We ran PBE on the rhombohedral CSi3 (11-20) surface (space group R3m) (thickness t = 6.7 Å) and found that its calculated E_gap is 0.0 eV. We ran PBEsol on CoCu (space group P-6m2) and found that its lattice parameter along the a axis is 2.461 Å, its unit cell dimension c is 4.184 Å, its density is 9.269 g/cm3, its mean nearest-neighbour distance is 2.461 Å and its shortest interatomic distance is 2.461 Å. When tetragonal CsOs2O6 (space group I41/amd) is calculated with PBEsol, the lattice parameter along the a axis is 7.166 Å and the unit cell dimension c is 10.13 Å. We ran rigid-ion Morse (force field) on Al4ZrTiO10 (space group Amm2) and found that its G_Hill is 80.26 GPa, its aggregate Young's modulus Y (VRH) is 212.5 GPa, its highest Γ-point phonon frequency of the simulation cell is 1066 cm⁻¹, its Poisson's ratio (Voigt–Reuss–Hill average) is 0.324, its isotropic aggregate VP is 8.830 km/s and its transverse wave speed cT in a polycrystalline solid is 4.507 km/s. We ran PBE on rhombohedral GaAl3O6 (space group R3) and found that its calculated width of the largest electronic gap close to EF is 4.835 eV and its calculated HOMO-LUMO gap is 4.835 eV. Measurements on GaAl3O6 (alloy, R-3c) find a band gap of 7.88 eV (film, XPS energy-loss onset). We ran PBEsol on an As substitutional on Ge (site 1 of 3) in triclinic GeSi3 (space group P1) (1 in every 6 substituted) and found that its lattice parameter along the a axis is 3.882 Å, its unit cell dimension b is 6.734 Å, its unit cell dimension c is 10.26 Å, its average distance from the dopant site to its 4 nearest neighbors is 2.440 Å and its ΔV_atom/V_atom is -0.348 %. When orthorhombic Zn3PbSn2As2P4 (space group I212121) is calculated with PBE, the density is 5.134 g/cm3, the mean nearest-neighbour distance is 2.459 Å, the lattice parameter along the a axis is 5.841 Å, the unit cell dimension b is 5.844 Å, the unit cell dimension c is 34.66 Å and the average nearest-neighbor distance around P (CN = 4) is 2.495 Å. When cubic LaPtSb (space group F-43m) is calculated with PBEsol, the highest Γ-point phonon frequency of the simulation cell is 170.4 cm⁻¹. We ran PBE on a neutral Ge-on-Si antisite (site 1 of 2) in Si2GeN4 (space group P21/m) (28-atom cell, from the pure elements) and found that its formation energy is 2.6 eV. When a P substitutional on S (site 2 of 2) in trigonal Sn5S4Se6 (space group P-3m1) (dopant: P, 8.33%) is calculated with PBE+D3(BJ), the lattice parameter along the a axis is 3.793 Å, the unit cell dimension c is 28.84 Å, the average distance from the dopant site to its 3 nearest neighbors is 2.623 Å and the ΔV_atom/V_atom is -1.607 %. When the (11-20) surface of PbGe2C (space group P-6m2) (9.8 Å film) is calculated with PBE, the calculated E_gap is 0.0 eV. When the hexagonal BaAlSi (11-20) surface (space group P-6m2) (thickness t = 4.3 Å) is calculated with SCAN (remark: doubtful: it includes the strain energy of another functional's geometry), the specific surface energy is 0.9 J m-2. We ran PBE on the monoclinic Ga2Al2N3As (010) surface (space group Cm) (thickness t = 5.1 Å) and found that its VBM depth below vacuum is 5.2 eV. When orthorhombic Cs3V2CrF12 (space group Amm2) is calculated with PBEsol, the average nearest-neighbor distance around Cr (CN = 6) is 1.920 Å. When a (100)-oriented slab of TaGa3 (~10 Å thick, outermost Ga replaced by Pd) is calculated with PBE, the density of states within about 0.2 eV of the Fermi energy is 0.724 states/eV per atom. We ran HSE06 on the (11-20) surface of Al2O3 (space group R3m) (7.5 Å film) and found that its VBM depth below vacuum is 7.8 eV. We ran PBEsol on MgZn5O6 (space group Cm) and found that its lattice parameter along the a axis is 11.81 Å, its unit cell dimension b is 3.246 Å and its unit cell dimension c is 7.642 Å. When a sheet of WSTe is calculated with optB86b-vdW (remark: doubtful), the VBM depth below vacuum is 5.9 eV. When the (11-20) surface of CuPt-ordered InAlP2 (space group R3m) (10.1 Å film) is calculated with WC (remark: doubtful: it includes the strain energy of another functional's geometry), the specific surface energy is 0.8 J m-2. When a (001)-oriented slab of Pt2GeSi (thickness ≈ 7 Å, indices referred to the ordered cell) is calculated with optB88-vdW, the calculated E_gap is 0.0 eV. We ran HSE06 on O substituting for N in willemite-II Si3N4 (space group I-43d) (1 in 16) and found that its calculated width of the largest electronic gap close to EF is 4.908 eV and its calculated HOMO-LUMO gap is 0.000 eV. In the lab, undoped Si3N4 (amorphous) shows a band gap of 5.0 eV (298 K). We ran PBE on the (010) surface plane of orthorhombic Na2PbO2 (sodium plumbite) (space group P212121) (thickness t = 13.5 Å) (remark: doubtful: it includes the strain energy of another functional's geometry) and found that its specific surface energy is 0.7 J m-2. When a 2D slab of rhombohedral Sb2Se2Te (space group R3m) (N = 3 layers) is calculated with PBE (remark: doubtful), the VBM depth below vacuum is 4.1 eV. When tetragonal TiVO4 (space group I-4m2) is calculated with PBE, the density of states within about 0.2 eV of the Fermi energy is 0.547 states/eV per atom, the degree of spin polarisation around EF is 95.22 % and the max. atomic spin moment ms is 0.786 μB. We ran PBEsol on tetragonal MnCoPd6 (space group P4/mmm) and found that its cell volume per atom is 14 A^3/atom. When monoclinic Zn2CdSn3O6 (space group Cm) is calculated with LDA (remark: doubtful: it includes the strain energy of another functional's geometry), the E_form is -1.5 eV atom⁻¹. We ran LAK on a 2D slab of orthorhombic BN (boron nitride) (space group Fmm2) (N = 2 layers) and found that its E_vac − E_CBM is 1.2 eV. Measurements on BN (cubic, F-43m) find an electron affinity of -0.3 eV. When BaSrC4N4S4 (space group C2) is calculated with LDA (remark: doubtful: it includes the strain energy of another functional's geometry), the E_form is -0.5 eV atom⁻¹. When a neutral C monovacancy in zirconium carbosulfide MAX phase (cell size N_atoms = 32) is calculated with PBE, the density of states within about 0.4 eV of the Fermi energy is 0.343 states/eV per atom. When monoclinic Mg5AgAuZn5 (space group Pm) is calculated with PBEsol, the density is 5.904 g/cm3, the mean nearest-neighbour distance is 2.765 Å, the lattice parameter along the a axis is 5.157 Å, the unit cell dimension b is 2.999 Å, the unit cell dimension c is 13.70 Å and the β (conventional cell) is 90.27 °. When monoclinic Cd2ZnTe3 (space group Pm) is calculated with r²SCAN, the average nearest-neighbor distance around Zn (CN = 4) is 2.678 Å. When the zinc-blende iron mononitride (110) surface (thickness t = 16.2 Å) is calculated with r²SCAN (remark: doubtful), the density of states within about 0.2 eV of the Fermi energy is 0.533 states/eV per atom.